Calculated properties

Crystal & Symmetry & System & Functional & Remark & Result & lab value \\
\hline
Ca₂MoO₄ & Cmce & external pressure of 8 GPa & MACE-MPA-0 (machine-learned potential) & - & cell volume per atom 12.9 Å^3/atom & - \\
Mn3Si & Fm-3m & +1% biaxial strain in the (001) plane & DFT (LDA) & - & cell volume per atom 10.4 Å^3/atom & unstrained Mn3Si (Fm-3m): volume = 11.71 Å³/atom (diffraction) \\
ThCuNO & P4/nmm & - & LAK & - & harmonic mean of the directional hole effective masses 0.550 mₑ & - \\
Co₄Pt₅Ni & P2/m & - & BEEF-vdW & doubtful: it includes the strain energy of another functional's geometry & ΔH_f -0.05 eV per atom & - \\
Hf2Ge & I4/mcm & -3% uniaxial strain along [110] & DFT-r2SCAN & - & mean strain normal to the load axis 0.759 % & - \\
ilmenite-type ZnGeO3 & R-3 & +1.5% shear strain between [1-100] and [0001] & DFT-PBEsol & - & conduction-band effective mass 0.23 mₑ & - \\
BaGe (barium monogermanide) & P-1 & - & DFT-HSE06 & - & cell volume per atom 31.3 Å^3/atom & BaGe (Cmcm): volume = 32.45 Å³/atom (diffraction) \\
Mn6AlGe & P-6m2 & - & DFT-PBEsol & not the ground state & lowest optical phonon frequency at Γ (imaginary shown as negative) 73.55 cm^-1 & - \\
HfZr4In & P4/mmm & - & DFT (LDA) & - & density of electronic states g(E) within roughly 0.2 eV on either side of the Fermi level 1.083 states/eV per atom & - \\
SrPtPb & P2₁3 & - & DFT-PBEsol & - & ΔH_f -0.55 eV per atom & - \\
Zn₃CrO₆ & R3 & - & MACE-MPA-0 (machine-learned potential) & - & cell volume per atom 10.5 Å^3/atom & - \\
ordered In₀.₄Ga₀.₄Al₀.₂Sb & C222 & - & DFT-r2SCAN & - & harmonic mean of the directional hole effective masses 0.075 mₑ; relative energy vs. I-4m2 ordering -0.359 meV atom⁻¹ & - \\
CsCuC₂ & P4/mmm & - & r2SCAN+D3(BJ) & - & cell volume per atom 27.8 Å^3/atom & - \\
beta-molybdenum digermanide & - & under biaxial strain of -2.4% in the (100) plane & MS2 & - & density of electronic states g(E) within roughly 0.2 eV on either side of the Fermi level 0.143 states/eV per atom & - \\
TiIr & Pm-3m & at 12 GPa & DFT (LDA) & - & density of electronic states g(E) within roughly 0.2 eV on either side of the Fermi level 1.675 states/eV per atom & - \\
Ni₃CoInBi & P-6m2 & - & DFT (LDA) & - & ΔH_f 0.11 eV per atom & - \\
Nb₂PtAl₃ & P6₃/mmc & - & DFT-r2SCAN & - & cell volume per atom 15.6 Å^3/atom & - \\
Nb (niobium metal) & Im-3m & under biaxial strain of +0.8% in the (110) plane & r2SCAN+rVV10 & - & cell volume per atom 18.0 Å^3/atom & unstrained Nb (Im-3m): volume = 17.98 Å³/atom (diffraction) \\
cyclododecasulfur (sulphur) & - & external pressure of 3 GPa & r2SCAN+D3(BJ) & - & longest center-to-vertex distance in the S coordination polyhedron 2.046 Å; volume change -14.58 % & - \\
LaYCo₂CSi₂ & Cm & - & DFT-r2SCAN & - & density of electronic states g(E) within roughly 0.2 eV on either side of the Fermi level 0.610 states/eV per atom & - \\
Ag4Ge2S4TeSe & Cm & - & AM05 & doubtful & harmonic mean of the directional hole effective masses 0.195 mₑ & - \\
Bi3AlO & Pm-3m & - & mBEEF & - & cell volume per atom 23.5 Å^3/atom & - \\
Dy₂CuGa & P4/mmm & under uniaxial strain of -1.5% in the [001] direction & SevenNet-l3i5 (machine-learned potential) & not the ground state & E(ε) − E(0) 0.766 meV atom⁻¹; uniaxial stress (+ tensile, − compressive) -0.757 GPa & - \\
PtCu3 & Pm-3m & +2% biaxial strain in the (110) plane & DFT-r2SCAN & doubtful & mean Fermi velocity ⟨v_F⟩ 5.738 10⁵ m/s & - \\